[DFT (PBE)] LaSbAs (P4/nmm): volume = 27.7 Å³ per atom
[DFT (r2SCAN)] Ba2Au (Pnma): volume = 40.0 Å³ per atom
[r2SCAN+rVV10] MgAu₂Cl₄ (C2/m): volume = 22.7 Å³ per atom
[DFT (r2SCAN)] KNi₅BeAs₂ (P4/mmm): volume = 15.0 Å³ per atom
[DFT (r2SCAN)] Na3Ba2V2Se8 (P-4): volume = 30.1 Å³ per atom
[r2SCAN+rVV10] TlYSe₂ (R-3m): volume = 28.6 Å³ per atom
[r2SCAN+rVV10] RbAuSe₂ (P4/mbm): volume = 28.9 Å³ per atom
[r2SCAN+U] Co₂Nb₄O₁₃ (C2/m): volume = 12.6 Å³ per atom
[DFT (r2SCAN)] Ba₂GaSi₃ (R32): volume = 26.2 Å³ per atom
[HSEsol] In₂AsP (P-4m2): volume = 26.3 Å³ per atom
[DFT (r2SCAN)] BaSrCaN2 (P3m1): volume = 21.9 Å³ per atom
[DFT (r2SCAN)] LuZnIn (P-62m): volume = 21.0 Å³ per atom
[DFT (r2SCAN)] ZrMn₆Sn₄Ge₂ (P6/mmm): volume = 17.0 Å³ per atom
[DFT (r2SCAN)] BaMg₂In₂N₄ (C2/m): volume = 15.3 Å³ per atom
[DFT (r2SCAN)] Be₄SiN₄ (I2₁3): volume = 7.5 Å³ per atom
[DFT (r2SCAN)] YZr₅Pb₂Se (Amm2), spin polarisation off: volume = 23.1 Å³ per atom
[DFT (r2SCAN)] KSb(PO₄)₂ (R-3m): volume = 15.9 Å³ per atom
[r2SCAN+rVV10] ScZrBr4F2 (Cmmm): volume = 24.9 Å³ per atom
[r2SCAN+rVV10] Na2Mg2OS2 (I4/mmm): volume = 16.4 Å³ per atom
[DFT (r2SCAN)] PtIrO4 (P2/m): volume = 10.7 Å³ per atom
[DFT (r2SCAN)] LiMnS₂ (C2/m): volume = 16.2 Å³ per atom
[r2SCAN+U] CuVF₆ (P4/mmm): volume = 15.2 Å³ per atom
[DFT (r2SCAN)] Be₂NH (R-3m): volume = 7.0 Å³ per atom
[DFT (r2SCAN)] ZrN₂ (I4/mcm): volume = 10.0 Å³ per atom
[r2SCAN+rVV10] CaScIrO₆ (P2₁): volume = 12.7 Å³ per atom
[DFT (r2SCAN)] Zr₅AgPb₃ (P6₃/mcm): volume = 22.4 Å³ per atom
[DFT (PBE)] LiNiSi₂ (Fm-3m): volume = 12.2 Å³ per atom
[r2SCAN+rVV10] CdI (P-3m1): volume = 37.1 Å³ per atom
[DFT (r2SCAN)] CeFe10Al2 (C2/m): volume = 13.7 Å³ per atom
[HSEsol] Ag₄PbSnTe₄ (P4mm): volume = 25.9 Å³ per atom
[DFT (r2SCAN)] K2Al2Sb2O7 (P-3m1): volume = 17.1 Å³ per atom [experiment: volume 17.00 Å³/atom (293 K, diffraction)]
[r2SCAN+rVV10] Re2Te3S (P-1): volume = 24.0 Å³ per atom